First-principles data

monoclinic ScTaO4 [C2/c]
functional: r2SCAN, of the electrons alone, at long wavelengths
refractive index anisotropy (Δn): 0.150
refraction index: 2.211

monoclinic ScNbO4 [C2/c]
functional: r2SCAN, of the electrons alone, at long wavelengths
refractive index anisotropy (Δn): 0.167
refraction index: 2.271

monoclinic LaMoO4 [C2/c]
functional: HSE06, on the structure from r2SCAN+U, of the electrons alone, at long wavelengths
refractive index anisotropy (Δn): 0.124
refraction index: 2.150

gurimite (Ba3V2O8)
functional: r2SCAN, of the electrons alone, at long wavelengths
refractive index anisotropy (Δn): 0.011
refraction index: 1.918

dehydroxylated pyrophyllite (Al2Si4O11) [P-1]
functional: r2SCAN, of the electrons alone, at long wavelengths
refractive index anisotropy (Δn): 0.027
refraction index: 1.539

hexagonal La2Si3O9 [P6_3/m]
functional: r2SCAN, of the electrons alone, at long wavelengths
refractive index anisotropy (Δn): 0.010
refraction index: 1.726

orthorhombic GaTaO4 [Pnc2]
functional: r2SCAN, of the electrons alone, at long wavelengths
refractive index anisotropy (Δn): 0.094
refraction index: 2.172

orthorhombic Ba4AgAuO6 [Cmcm]
functional: r2SCAN, of the electrons alone, at long wavelengths
refractive index anisotropy (Δn): 0.065
refraction index: 2.228

monoclinic BaTeO3 [P2_1/m]
functional: HSE06, of the electrons alone, at long wavelengths
refractive index anisotropy (Δn): 0.139
refraction index: 1.857

InVO4-III
functional: r2SCAN, of the electrons alone, at long wavelengths
refractive index anisotropy (Δn): 0.073
refraction index: 1.966

ZrMo2O8 [P-3m1]
functional: r2SCAN, of the electrons alone, at long wavelengths
refractive index anisotropy (Δn): 0.165
refraction index: 1.972

rhombohedral Pb4Hf3TeO13 [R3m]
functional: r2SCAN, of the electrons alone, at long wavelengths
refractive index anisotropy (Δn): 0.014
refraction index: 2.273

orthorhombic Ca3Mn2O7 [Cmc2_1]
functional: HSE06, on the structure from r2SCAN, of the electrons alone, at long wavelengths
refractive index anisotropy (Δn): 0.086
refraction index: 2.354

tetragonal MgTa2O6 [P4_2/mnm]
functional: r2SCAN, of the electrons alone, at long wavelengths
refractive index anisotropy (Δn): 0.099
refraction index: 2.165
experimental value: refractive index 2.07 (in the basal plane, direct focusing in a polarizing microscope)

monoclinic HfZrO4 [P2_1/c]
functional: HSE06, of the electrons alone, at long wavelengths
refractive index anisotropy (Δn): 0.120
refraction index: 2.052

cubic LaAlO3
functional: HSE06, of the electrons alone, at long wavelengths
refractive index anisotropy (Δn): 0.000
refraction index: 2.054
experimental value: LaAlO3 (phase not stated): refractive index 4.98 (at 299792 nm, at 1 THz)